Simulation summary

We ran PBE on gamma-copper iodide and found that its computed min. direct gap is 1.058 eV. Experiment gives it a band gap of 2.95 eV.
We ran RPBE+D3 on AlB3As4 (space group P-43m) (-4.5% biaxial strain in the (001) plane) and found that its electron effective mass is 0.32 m_0.
We ran PBE on NbTaCN (space group #160) (+2% biaxial strain parallel to (101̄0), zero out-of-plane strain) and found that its computed band gap is 0.00 eV.
When GeSi2N4 (space group Cc) (-1% biaxial strain in the (010) plane) is calculated with PBE, the unit cell dimension a is 6.535 Å, the lattice parameter b is 9.480 Å, the lattice parameter c is 5.683 Å, the ρ is 4.255 g/cm^3, the avg. NN distance r_NN is 1.759 Å and the d_min(Ge–first shell) is 1.833 Å.
When LaSO (space group #64) (+0.75% [100] uniaxial strain) is calculated with r²SCAN (remark: without LO-TO splitting), the top zone-centre optical mode is 503 1/cm. When unstrained LaSO (Cmce) is measured, the highest zone-centre phonon is 498 cm⁻¹ (powder, Raman).
When CuPtGe₂ (space group #58) is calculated with LDA, the near-Fermi-level density of states (DOS, window half-width ≈ 0.2 eV) is 0.350 states/eV per atom.
We ran PBEsol on β-Cu2P2O7 (space group C2/m) and found that its V/N is 11.1 A^3/atom. In the lab, it shows a volume of 10.91 Å³/atom (diffraction).
We ran r2SCAN+rVV10 on La2YAl3O9 (space group P4/mmm) and found that its computed band gap is 3.73 eV.
We ran PET-MAD-S 1.6 (machine-learned potential) on Hg2Zn3S3Se2 (space group R3m) (remark: without LO-TO splitting) and found that its top zone-centre optical mode is 330 1/cm.
When Al₂AsSb (space group #115) ((001) biaxial strain, ε = +1%) is calculated with HSE06, the computed band gap is 1.38 eV.
We ran LDA on MgPb2S2Se (space group P3m1) (on the lattice of MgCd2S2Se) and found that its computed min. direct gap is 0.247 eV.
We ran PW91 on half-Heusler yttrium platinum bismuthide (+1.6% [001] uniaxial strain) and found that its V/N is 25.8 A^3/atom.
We ran PBE on Ti₂ZrGeO₈ (space group #3) (-1.5% [010] uniaxial strain) (remark: doubtful) and found that its harmonic mean of the directional hole effective masses is 4.019 m_0.
We ran EAM (force field) on CoFe (space group P-6m2) and found that its shear modulus (VRH average) is 41.62 GPa, its Young's modulus (Voigt–Reuss–Hill average) is 114.7 GPa, its single-crystal elastic constant C11 is 206.9 GPa, its single-crystal elastic constant C12 is 162.2 GPa, its single-crystal elastic constant C13 is 89.12 GPa and its single-crystal elastic constant C33 is 311.0 GPa.
When CrWSiN (space group #25) is calculated with r2SCAN+rVV10 (remark: doubtful: it includes the strain energy of another functional's geometry), the formation energy is -0.18 eV atom⁻¹.
When GaB₂N₂P (space group #156) (under an applied pressure of 4 GPa) is calculated with PBEsol, the electron effective mass is 0.42 m_0.